mBJ gives a neutral O monovacancy (site 2 of 6) in magnesium cadmium tin oxide MgCdSn2O6 (Cm) (30-atom supercell) a calculated maximum bandgap in the neighbourhood of the Fermi energy of 2.337 eV and a calculated energy gap between occupied and unoccupied states of 2.337 eV.

When bulk ClK (rocksalt, Fm-3m) is measured, the band gap is 8.4 eV. WC gives a (001) slab of sylvite (ClK) (12.5-Å-thick slab) a calculated bandgap energy of 5.16 eV.

PBE+D3 predicts that the (10-11) surface of NaIn2 (P6/mmm) (11.1 Å film) (remark: doubtful: it includes the strain energy of another functional's geometry) has a surface energy σ of 0.52 J/m².

PBE+D3(BJ) gives a nanosheet of hafnium zirconium sulfide Hf2ZrS6 (C2/m) (thickness 1 layer) a valence band maximum below the vacuum level of 6.36 eV.

BLYP gives the (100) surface of ZrTi4N5 (C2/m) (13.1 Å film) an E_vac − EF of 3.22 eV.

r2SCAN predicts that a (11-20) slab of hafnium zirconium nitride HfZrN2 (P-6m2) (9.5-Å-thick slab) (remark: doubtful: it includes the strain energy of another functional's geometry) has a surface energy σ of 2.62 J/m².

MACE-MPA-0 (machine-learned potential) predicts that MgHg3S2O2 (P3m1) has a C44 of 10.04 GPa, a largest normal-mode wavenumber at the simulation cell's Brillouin-zone center of 426.2 cm^-1, a Voigt-Reuss-Hill Poisson ratio ν_VRH of 0.387, a longitudinal acoustic velocity (polycrystalline average) of 3.224 km/s, a transverse sound velocity vt of the polycrystalline aggregate of 1.382 km/s and a Debye temperature from elastic constants of 169.1 K.

PBEsol predicts that C49-Si2Ti (001) (8.9-Å-thick slab) has a DOS near EF (about ±0.2 eV) of 0.361 states/eV per atom.

r2SCAN gives CdCuMgO4Zn (Pm) a DOS near EF (about ±0.4 eV) of 0.252 states/eV per atom, a spin polarisation of the electronic states near the Fermi level of -90.71 % and a max. atomic spin moment ms of 0.630 μ_B.

LDA predicts that a (010) slab of titanium cobalt silicide TiCoSi (Pnma) (7.3-Å-thick slab) (remark: doubtful: it includes the strain energy of another functional's geometry) has a surface energy σ of 3.16 J/m².

WC predicts that substitutional Ga on the Fe site in Ni3Fe intermetallic (P4/mmm) (biaxial ε∥ = +2.4% on (001), 25% Ga) has a DOS near EF (about ±0.4 eV) of 0.806 states/eV per atom, a spin polarisation of the electronic states near the Fermi level of -46.95 %, a net spin magnetisation per cell of 14.91 μ_B and a max. atomic spin moment ms of 2.840 μ_B.

LDA gives Fe2Ga4Ge4MoW (I-42m) a DOS near EF (about ±0.4 eV) of 0.704 states/eV per atom, a spin polarisation of the electronic states near the Fermi level of -22.67 % and a max. atomic spin moment ms of 1.511 μ_B.

PBE gives a (010) slab of cobalt nickel boride CoNiB2 (Amm2) (8.8-Å-thick slab) a surface energy σ of 2.70 J/m².

PBEsol predicts that Ag2AsK4Sb (Amm2) (remark: doubtful: it includes the strain energy of another functional's geometry) has a heat of formation of -0.36 eV per atom.

Experiment gives GaSe (phase not stated) an electron affinity of 3.35 eV. LDA predicts that a sheet of delta-GaSe (P63mc) (3 layers) has an electron affinity χ of 4.47 eV.

Experiment gives InSe (P63/mmc) a = 4, c = 16.62 Å (powder, X-ray diffraction). PBE+D3(BJ) predicts that β-InSe (P63/mmc) has an a-axis length of 4.034 Å and a length of lattice vector c of 16.76 Å.

PBE gives STeZn2 (P3m1) a volume per atom of 24.7 A^3/atom.

PBE predicts that the chromium tantalum oxide CrTaO4 (Cmmm) (-3% (001) epitaxial strain, {001} in tetragonal indexing) has an a-axis length of 6.324 Å, a b-axis lattice constant of 6.441 Å and a length of lattice vector c of 3.134 Å.

LDA predicts that AgAuSSe (R3m) has an a-axis length of 3.981 Å, a length of lattice vector c of 19.76 Å, a crystal density of 7.641 g/cm³, a mean nearest-neighbour distance of 2.397 Å and a closest atom–atom distance of 2.337 Å.

SCAN predicts that the calcium cobalt sulfide CaCo2S4 (Fd-3m) has a volume per atom of 18.4 A^3/atom.

mBJ predicts that CaMgF4 (P4/mmm) has a calculated bandgap energy of 10.04 eV.

PBE gives Ge3As4 (P-43m) an arithmetic mean of the Voigt and Reuss shear moduli of 28.17 GPa, a Hill-averaged Young's modulus of 70.50 GPa, a C11 of 76.44 GPa, a C12 of 32.69 GPa, a C44 of 33.36 GPa and a Voigt-Reuss-Hill Poisson ratio ν_VRH of 0.252.

PBE predicts that the chromium iron telluride CrFeTe2 (Imm2) has an a-axis length of 4.178 Å, a b-axis lattice constant of 11.37 Å, a length of lattice vector c of 7.112 Å, a crystal density of 7.138 g/cm³, a mean nearest-neighbour distance of 2.673 Å and a closest atom–atom distance of 2.467 Å.

PBEsol predicts that a (100) slab of NbW2 intermetallic (I4/mmm) (6.4-Å-thick slab) has a calculated bandgap energy of 0.00 eV.

Experiment gives MoSe2 (R3m) an optical gap of 1.54 eV (nanostructure, 1 layer, photoluminescence). HSE06@PBE predicts that a sheet of 3R-MoSe2 (R3m) (3 layers) has a calculated bandgap energy of 1.38 eV.

PET-MAD-S 1.6 (machine-learned potential) gives C2STeTl4 (R3m) a largest normal-mode wavenumber at the simulation cell's Brillouin-zone center of 470.2 cm^-1.

Experiment gives Y2CaSe4 (Yb3Se4 type) a density of 4.47 g/cm³ (X-ray). r2SCAN gives Y2CaSe4 (Fd-3m) an a-axis length of 11.99 Å, a crystal density of 4.118 g/cm³, a mean nearest-neighbour distance of 2.833 Å and an average nearest-neighbor distance around Ca (CN = 4) of 2.817 Å.

PBE gives a (100) slab of TiCd intermetallic (P4/nmm) (8.6-Å-thick slab) a DOS near EF (about ±0.2 eV) of 1.062 states/eV per atom.

r2SCAN gives a neutral Ni monovacancy (8-fold site) in Ni3Al4 intermetallic (P-1) (35-atom supercell) a DOS near EF (about ±0.4 eV) of 0.471 states/eV per atom.

optB88-vdW predicts that AuCd intermetallic (R-3m) has a DOS near EF (about ±0.2 eV) of 0.301 states/eV per atom and a mean magnitude of the group velocity on the Fermi surface of 12.18 10⁵ m/s.

PBE predicts that ZrGa2-type Al2Ti (010) (12.1-Å-thick slab) has a DOS near EF (about ±0.2 eV) of 0.486 states/eV per atom.

r2SCAN+SOC predicts that a (11-20) slab of indium gallium telluride InGaTe2 (R-3m) (6.3-Å-thick slab) has a DOS near EF (about ±0.2 eV) of 0.247 states/eV per atom.